DFT results

When ScTiB₄ [P6/mmm] (spin-orbit: if heavy) is calculated with r2SCAN, the electrical resistivity due to phonon scattering at 300 K along the least resistive direction is 6.75 μΩ cm, the ρ_max/ρ_min over crystal directions is 1.18, the r2SCAN Ziman electron-phonon resistivity at 77 K, SOC-corrected where applicable is 0.16 μΩ cm, the temperature coefficient of the phonon-limited resistivity at 300 K (r2SCAN, with any spin-orbit correction) is 0.561 % per K, the Drude momentum relaxation time of electrons at 300 K in r2SCAN, with any spin-orbit coupling correction included is 24.2 fs and the r2SCAN plasma energy including any spin-orbit correction is 5.33 eV.
We ran r2SCAN+U on Be₁₅CrO₁₆ [P-4m2] and found that its calculated min. direct gap is 1.94 eV.
When the (0001) surface of AgTiS₂ [P6₃/mmc] is calculated with r2SCAN, the surface formation energy is 0.4 J/m2.
When Ag3AsSe4 [Pmn21] is calculated with HSE06, the highest Γ-point phonon frequency without LO–TO splitting (HSE06) is 291 cm-1, the HSE06 IIR of the most intense line is 167 km/mol per formula unit, the volume-normalised total infrared band strength at the HSE06 level is 3.31 km/mol per Å³, the relative contribution of the most intense peak to the total infrared intensity at the HSE06 level is 24 % and the wavenumber of the most intense infrared band calculated with HSE06 is 273 cm-1.
We ran r2SCAN on CuSn₂SbTe₄ [R3m] and found that its shear modulus μ is 24 GPa and its E-modulus is 62 GPa.
When the (015) surface of Pa3C [Immm] is calculated with r2SCAN+rVV10 (remark: perhaps lowered by a distortion), the surface formation energy is 1.8 J/m2.
We ran r2SCAN+U on TiVO3 [Pna21] and found that its average volume per atom is 11 Å³/atom.
We ran r2SCAN+rVV10 on Cs₂ZnSnS₄ [C2/c] and found that its average volume per atom is 30 Å³/atom.
When Mn₂FeCo₃AlSi [Pmm2] is calculated with r2SCAN, the average volume per atom is 11 Å³/atom.
We ran r2SCAN on orthorhombic iron diselenide and found that its bulk modulus K is 125 GPa. In experiments on it, the bulk modulus is 114.1 GPa (marcasite type (ferroselite), single crystal, 298 K, third-order Birch-Murnaghan fit, pressure derivative fixed at 4.6, X-ray diffraction under pressure).
When CaNbO₃ [Pnma] (wavelength: 633, thickness: 10) is calculated with r2SCAN, from the optical spectrum, the Drude plasma frequency is 3.64 eV.
We ran Boltzmann equation in r2SCAN on calcite-type gallium borate [R-3c] (temperature: 300) and found that its average lattice thermal conductivity at 300 K from the Boltzmann transport equation with r2SCAN is 17.14 W m-1 K-1, its smallest principal value of the lattice thermal conductivity tensor at 300 K from the Boltzmann transport equation with r²SCAN is 16.95 W m-1 K-1, its r2SCAN Boltzmann-transport lattice thermal conductivity anisotropy (highest/lowest direction) at 300 K is 1.03, its ⟨Γ/ω⟩ (phonon BTE, r2SCAN, 300 K) is 1.09 % and its ratio of coherence conductivity κc to total lattice thermal conductivity κL at 300 K (BTE with the r2SCAN functional) is 2.10 %.
When VBO₄ [P2₁] is calculated with r2SCAN, the net magnetic moment μ is 0.0 μ_B/atom.
When HoTaO₃ [Ima2] is calculated with HSE06 (remark: 4f levels left out), the calculated band gap is 2.5 eV.
When Ba₂ZnTaO₆ [Fm-3m] is calculated with r2SCAN+rVV10, from the Fermi surface, the ⟨ħω_p⟩ is 2.35 eV.
When MgSi₂C₂ [P-6m2] is calculated with r2SCAN, the net magnetic moment μ is 0.0 μ_B/atom.
When LiAlSiS₄ [Pc] is calculated with r2SCAN, the net magnetic moment μ is 0.0 μ_B/atom.
When LiLaMg₂ [Cmcm] is calculated with r2SCAN, the shear modulus μ is 17 GPa and the E-modulus is 44 GPa.
We ran r2SCAN+U on nickel tantalate [Pbcn] and found that its shear modulus μ is 86 GPa and its E-modulus is 225 GPa.
We ran r2SCAN+rVV10 on Cs2MnAl(CN)6 [Fm-3m] and found that its absolute Raman efficiency of the dominant line in the 1800–2800 cm⁻¹ window is 775.3 10⁻⁹ per cm and steradian.
We ran PBEsol+DMFT at 600 K, paramagnetic, with an assumed rate for phonons on Fe₅O₈ [R-3m] (double counting: following, bands: pbesol, kelvin: 600) and found that its electrical resistivity at 600 K from dynamical mean-field theory is 706 μΩ cm and its S (DMFT, 600 K) is 26 μV K⁻¹.
When Sc2Te [Pnma] is calculated with r2SCAN, harmonic, the RMS displacement of Te along one axis at 298 K (r2SCAN) is 0.083 angstrom.
We ran r2SCAN+rVV10 on Th₂As₃S [Pmma] and found that its ρ_calc is 8.60 g/cc, its energy above the lowest-energy combination of other phases is -29 meV per atom, its cohesive energy of the solid is 5.72 eV atom⁻¹ and its total density of states (TDOS) at EF is 0.20 per eV per atom.
When PtP2 [R-3m] is calculated with HSE06+D3, the average volume per atom is 17 Å³/atom. Experimentally, PtP2 (Pa-3) has a volume of 15.40 Å³/atom (diffraction).